Computed values

* V-Ni-Pt-Sn compound V2Ni4Pt3Sn (C2/m, No. 12): PBE computed band gap Eg 0.00 eV
* Pt3Ga2Al3 (R-3m): r2SCAN formation energy from the elements -0.88 eV/atom
* TlCu2F5 (thallium copper fluoride) (C2/c, No. 15): r2SCAN computed band gap Eg 1.32 eV
* Fe2GeO5 (I41/amd): r²SCAN+U theoretical density 4.55 g/cm3
* PbS (P63/mmc): r²SCAN+rVV10 mean atomic volume 26.1 Å3/atom; vs lab value: PbS (Fm-3m): volume 26.15 Å³/atom (diffraction)
* EuAgP (P63/mmc): PBE formation energy from the elements -0.80 eV/atom
* KAuBr2 (potassium gold bromide) (Pa-3, No. 205): r2SCAN formation energy from the elements -1.08 eV/atom
* NaBa2Fe3O9 (sodium barium iron oxide) (P63/mmc, No. 194): r²SCAN+U largest site-resolved magnetic moment 3.85 μB, magnetisation μ0M 0.00 T, energy of the lowest non-ferromagnetic order relative to the ferromagnetic state -9.3 meV per magnetic atom
* Ca3Fe2O5Cl2 (Cmme): r²SCAN+U largest site-resolved magnetic moment 3.76 μB, magnetisation μ0M 0.00 T, energy of the lowest non-ferromagnetic order relative to the ferromagnetic state -299 meV per magnetic atom
* NaCaBe2F7 (sodium calcium beryllium fluoride) (P-1, No. 2): r²SCAN0 computed smallest direct gap 11.00 eV, theoretical density 2.85 g/cm3, signed distance to the hull of all other phases (positive above) 8 meV/atom
* Pt-Cu-Al compound Pt4CuAl3 (Cmmm, No. 65): PBE net spin moment 0.00 μB/atom
* Au2Sb3 (gold antimonide) (R-3m, No. 166): r²SCAN+rVV10 theoretical density 10.54 g/cm3, signed distance to the hull of all other phases (positive above) 35 meV/atom, E_coh 3.22 eV/atom, density of states at the Fermi level 0.50 per eV per atom